| Compound | Space group | Case | Functional | Remark | V/N [Å3/atom] | experimental value |
|---|---|---|---|---|---|---|
| Ca2Mg3Ga | R-3m | - | DFT-PBEsol | - | 25.2 | - |
| Y3Au2Ge | #123 | - | BLYP | - | 24.5 | - |
| Rb3AuI2 | #71 | - | HSE03 | - | 49.8 | - |
| Ge3Si2 | R-3m | +1.5% biaxial strain in the (0001) plane | DFT-PBEsol | - | 22.1 | - |
| InLaCuGa2 | #119 | - | SOGGA11 | - | 21.7 | - |
| Hf3MnO | #221 | - | AM05 | - | 16.1 | - |
| LiPbIrH6 | F-43m | - | SevenNet-0 (machine-learned potential) | - | 10.3 | - |
| ZrW2C | #194 | - | PET-OMat-S (machine-learned potential) | - | 15.2 | - |
| Rb5CuSbAs | #160 | - | DFT-HSE06 | - | 38.1 | - |
| MgAlB4 | #191 | superlattice, 1/1 stacking | DFT-r2SCAN | - | 8.9 | - |
| Li6PO5I | F-43m | - | WC | - | 11.5 | - |
| AgBTe2 | #12 | - | PET-MAD-S 1.6 (machine-learned potential) | - | 25.2 | - |
| HfAuAl | #216 | -0.5% equibiaxial strain in (001) | PET-OMAD-S (machine-learned potential) | - | 20.0 | - |
| Rb2MgI4 | #139 | - | DFT-r2SCAN | - | 44.0 | - |
| Ag4Zn2Si2Se5S3 | #1 | - | PET-OMAD-S (machine-learned potential) | - | 22.2 | - |
| TaNbRuCu | #10 | - | DFT-r2SCAN | - | 15.3 | - |
| In5Sn | #65 | - | MACE-MPA-0 (machine-learned potential) | doubtful: it relaxed to a cell whose proportions differ from the given one's by over 8% | 27.3 | - |
| ZrTiNbN3 | #44 | - | DFT-PBEsol | - | 10.6 | - |
| ordered CdS0.25Te0.75 | #121 | - | r²SCAN+D4+SOC | - | 32.1 | - |
| NaBaBO3 | #12 | - | DFT-PBEsol | - | 13.3 | volume = 13.52 Å³/atom (296 K, diffraction) |
| CaAlGa3O7 | #1 | - | DFT-PBEsol | - | 13.2 | - |
| ScHf2Rh3 | #123 | - | HISS | - | 17.0 | - |
| WO2 | Fm-3m | +0.5% biaxial strain in the (001) plane | DFT-PBEsol | - | 9.7 | unstrained WO2 (P21/c): volume = 11.09 Å³/atom (diffraction) |
| A-type yttrium oxide | - | +0.75% [1-100] uniaxial strain | BEEF-vdW | - | 13.9 | unstrained Y2O3 (Ia-3): volume = 14.90 Å³/atom (295 K, diffraction) |